{"formula": "MoP", "sg": "I4₁md", "experiment": "MoP (P-6m2): highest zone-centre phonon = 409 cm⁻¹ (single crystal, Raman at room temperature)", "xc": "MACE-MPA-0 (machine-learned potential)", "remark": "without LO-TO splitting", "highest optical phonon frequency at Γ [cm^-1]": 309}